First-principles data

We ran DFT (PBEsol) on alpha-Sn [Fd-3m] (remark: without LO-TO splitting) and found that its highest Γ-point phonon frequency is 183 cm⁻¹. Experiment gives Sn (diamond cubic (alpha-Sn), Fd-3m) a highest zone-centre phonon of 198 cm⁻¹ (film, 300 K, Raman spectroscopy).